- Al4TeSe2S (P3m1), on the lattice of Ga4TeSe2S: HSE06@PBE calculated smallest direct gap 2.090 eV
- Sb2SeTe2 (No. 160), biaxially strained by +0.8% in the (0001) plane: PBE+D4 (remark: doubtful: the gap is so narrow that the bands may be crossed or inverted) calculated smallest direct gap 0.149 eV [measured: unstrained Sb2SeTe2 (alloy, R-3m): band gap 0.38 eV (4.2 K, infrared transmission)]
- GaAlO3 (R3m), -1% uniaxial strain along [1-100]: HSE06@PBE calculated smallest direct gap 3.672 eV [measured: GaAlO3 (alloy, R-3c): band gap 6.45 eV (film, XPS energy-loss onset)]
- ordered SnHf0.5Ti0.5O3 (No. 107), constrained to the Ge2HfTiO6 lattice: PBEsol+U calculated smallest direct gap 2.156 eV
- AlInO3 (No. 167), biaxially strained by -1% in the (0001) plane: DFT (PBE) calculated smallest direct gap 2.057 eV
- Ba2ZnN2 (No. 139): DFT-LDA calculated smallest direct gap 0.366 eV
- CuInAsCl (R3m): HSE06 hybrid DFT calculated smallest direct gap 1.151 eV
- PbZrO3 (Amm2), -1% biaxial strain in the (010) plane: GLLB-SC calculated smallest direct gap 4.988 eV
- wurtzite AlN (P63mc), +1.5% biaxial strain in the (0001) plane, other dimensions held: HSE03 calculated smallest direct gap 4.937 eV [measured: unstrained AlN (2H, P63mc): band gap 6.2 eV (300 K)]
- HfO2 (P42/nmc): GW (G₀W₀@LDA) calculated smallest direct gap 6.665 eV [measured: HfO2 (phase not stated): smallest direct gap 5.9 eV]
- Zn4GeSiO8 (I-4), +2% uniaxial strain along [110], other dimensions held: PBEsol+D3 calculated smallest direct gap 2.207 eV
- InBP2 (R3m), +2% biaxial strain in the (0001) plane, other dimensions held: PBE+D3 (remark: doubtful: the gap is so narrow that the bands may be crossed or inverted) calculated smallest direct gap 0.133 eV
- CdSO4 (F-43m), at 1.5 GPa: PBE0 calculated smallest direct gap 6.102 eV
- CdZn2Te3 (No. 8), 39% unlike-species pairs, Cm ordering: DFT (PBEsol) calculated smallest direct gap 0.777 eV
- Mg4H7F (Amm2): HSE06@PBE calculated smallest direct gap 5.970 eV
- GeSb2S4 (No. 160): rVV10 calculated smallest direct gap 0.237 eV